Simulation summary

| Crystal | Symmetry | Case | lab value | Theory | Remark | Result |
|---|---|---|---|---|---|---|
| Be2S5Zn3 | R3m | [0001] axis strained uniaxially by -1.2% | - | HSE06 | - | calculated min. direct gap 4.072 eV |
| NbO4Sc | Cmmm | [100] axis strained uniaxially by -0.8% | unstrained NbO4Sc (monoclinic wolframite-type, P2/c): band gap = 4.8 eV (powder, UV-vis diffuse reflectance) | HSE06 | - | calculated min. direct gap 3.787 eV; directionally averaged hole effective mass (harmonic mean) 1.887 m_e |
| half-Heusler TiPtGe | F-43m | - | - | LDA | - | average electron effective mass 0.51 m_e |
| 15R-ZnS | R3m | +1.5% biaxial strain in the (0001) plane | unstrained ZnS (phase not stated): electron mass = 0.28 m_e (at Γ) | r2SCAN | - | average electron effective mass 0.19 m_e |
| Hf4TaTi | Amm2 | - | - | HSE06 | - | calculated band-gap energy 0.00 eV |
| Mn2O3 | R-3c | - | Mn2O3 (Ia-3): volume = 10.48 Å³/atom (diffraction) | PBEsol | - | volume per atom 9.0 Å3/atom |
| Ruddlesden–Popper O7Ru2Sr3 | I4/mmm | - | - | TPSS | - | DOS within ~0.4 eV of EF 0.326 states/eV per atom; spin polarization around the Fermi energy -51.45 %; maximum site-projected spin moment 1.384 μB |
| Cu7Zn | Fm-3m | - | - | GFN1-xTB (tight binding) | - | polycrystalline longitudinal sound velocity 3.193 km/s; vt (polycrystal) 1.141 km/s; Debye temperature from elastic constants 158.7 K |
| BaSc2S4O12 | P-1 | - | - | PBEsol | - | calculated band-gap energy 3.50 eV |
| CH8N4O4S | P-1 | - | - | r²SCAN+D3(BJ) | doubtful | average electron effective mass 6.45 m_e |
| CNNb2Zr2 | P3m1 | - | - | HSE06 | - | DOS within ~0.2 eV of EF 0.460 states/eV per atom |
| BaCa3Ge4O12 | Pm | - | - | r2SCAN | - | average electron effective mass 0.41 m_e |
| Al4CoNi3 | Pmmm | +2% biaxial strain in (100), no Poisson relaxation | - | r2SCAN | - | DOS within ~0.2 eV of EF 0.457 states/eV per atom; E_strain 10.51 meV per atom; avg. in-plane stress (+ = tension) 7.261 GPa |
| Mo | Fm-3m | - | Mo (Im-3m): volume = 15.58 Å³/atom (diffraction) | r2SCAN | - | volume per atom 15.9 Å3/atom |
| ordered FeIn0.2Al0.8 | P4/mmm | - | - | PBEsol+DMFT | - | calculated band-gap energy 0.00 eV |
| Ti2CuAl2 | I4mm | +2% biaxial strain in the (001) plane, other dimensions held | - | EAM (force field) | doubtful: it relaxed to a cell whose proportions differ from the given one's by over 8% | E_strain 6.404 meV per atom; avg. in-plane stress (+ = tension) 2.925 GPa |
| InPd3Sn2 | P-6m2 | at 1 GPa | - | LAK | - | calculated band-gap energy 0.00 eV |
| CoMg4STe4 | I-4 | - | - | r2SCAN | doubtful | directionally averaged hole effective mass (harmonic mean) 0.565 m_e |
| Cl4I2NiV | C2/m | - | - | rVV10 | - | net magnetization 0.37 μB per atom |
| Ga2CuAgO4 | P-6m2 | - | - | evGW0@r²SCAN | - | calculated min. direct gap 2.692 eV |
| Co5Pd3 | R3m | no spin | - | r²SCAN+rVV10 | - | DOS within ~0.2 eV of EF 2.305 states/eV per atom |
| Ca2CdO3 | Immm | - | - | r2SCAN | - | average electron effective mass 0.36 m_e |
| MoFe2Pt3 | P4/mmm | -1.6% biaxial strain in the (001) plane | - | OFR2 | - | DOS within ~0.2 eV of EF 0.647 states/eV per atom; spin polarization around the Fermi energy -9.88 %; maximum site-projected spin moment 2.943 μB |
| Au2Pt4S3Se3 | P3m1 | - | - | MACE-MPA-0 (machine-learned potential) | - | volume per atom 19.6 Å3/atom |